Simulation summary

At the hybrid DFT (HSE06) level, a neutral Al-on-Y antisite (Al<sub>Y</sub>) in Y<sub>2</sub>Au<sub>3</sub>Al<sub>4</sub>Sn (#115) (40-atom supercell) shows a density of electronic states g(E) within roughly 0.4 eV on either side of the Fermi level of 0.255 states/eV per atom.
According to hybrid DFT (HSE06), Zr<sub>5</sub>In<sub>2</sub>Sn (#140) has a density of electronic states g(E) within roughly 0.4 eV on either side of the Fermi level of 0.837 states/eV per atom.
According to r²SCAN+SOC, a neutral missing Rh atom (v<sub>Rh</sub>) (5-fold site) in LaRh<sub>2</sub>P<sub>2</sub> (#139) (30-atom supercell) has a density of electronic states g(E) within roughly 0.4 eV on either side of the Fermi level of 0.408 states/eV per atom.
At the DFT (PBEsol) level, As substituting for Cr in rock-salt CrN (Fm-3m) (1 in 16) (remark: not the ground state) shows a density of electronic states g(E) within roughly 0.4 eV on either side of the Fermi level of 0.866 states/eV per atom, a spin polarisation near the Fermi level of 52.59 %, a total spin magnetic moment of the cell of 29.67 μB and a largest local spin magnetic moment μ<sub>spin</sub> of 1.801 μB.
At the vdW-DF-cx level, Sn-site Mn (Mn<sub>Sn</sub>) (site 1 of 2) in ordered Sn<sub>0.5</sub>Ge<sub>0.5</sub> (#115) (substituted fraction x = 1/16) shows a density of electronic states g(E) within roughly 0.4 eV on either side of the Fermi level of 0.203 states/eV per atom, a spin polarisation near the Fermi level of 10.35 %, a total spin magnetic moment of the cell of 3.941 μB and a largest local spin magnetic moment μ<sub>spin</sub> of 3.651 μB.
At the DFT (PBEsol) level, Pb substituting for As in SrRh2As2 (I4/mmm) (1 in 10) shows a density of electronic states g(E) within roughly 0.4 eV on either side of the Fermi level of 0.635 states/eV per atom.
At the LDA (VWN) level, Hf3Zr3GaSb2 (P-62m) shows a density of electronic states g(E) within roughly 0.4 eV on either side of the Fermi level of 0.430 states/eV per atom.
At the DFT (PBEsol) level, a neutral Ga-on-Al antisite (Ga<sub>Al</sub>) in CaGa<sub>2</sub>Al (#62) (32-atom supercell) shows a density of electronic states g(E) within roughly 0.4 eV on either side of the Fermi level of 0.315 states/eV per atom.
At the AM05 level, a neutral missing Mo atom (v<sub>Mo</sub>) in HfMoCr<sub>4</sub> (#216) (24-atom supercell) shows a density of electronic states g(E) within roughly 0.4 eV on either side of the Fermi level of 0.993 states/eV per atom.
According to hybrid DFT (HSE06), Si substituting for Ge in GaGeSb (P-3m1) (1 in 8) has a density of electronic states g(E) within roughly 0.4 eV on either side of the Fermi level of 0.051 states/eV per atom.
Experimentally, Fe3Si (Fm-3m) has an ordered moment of 2.2 μB (for Fe). According to HISS, Fe3Si (P63/mmc) has a density of electronic states g(E) within roughly 0.4 eV on either side of the Fermi level of 0.290 states/eV per atom, a spin polarisation near the Fermi level of -21.20 % and a largest local spin magnetic moment μ<sub>spin</sub> of 3.088 μB.
According to DFT (LDA), a neutral Rh-on-Ge antisite (Rh<sub>Ge</sub>) (3-fold site) in Ca<sub>3</sub>Pt<sub>2</sub>Rh<sub>2</sub>Ge<sub>4</sub> (#71) (33-atom supercell) has a density of electronic states g(E) within roughly 0.4 eV on either side of the Fermi level of 0.429 states/eV per atom.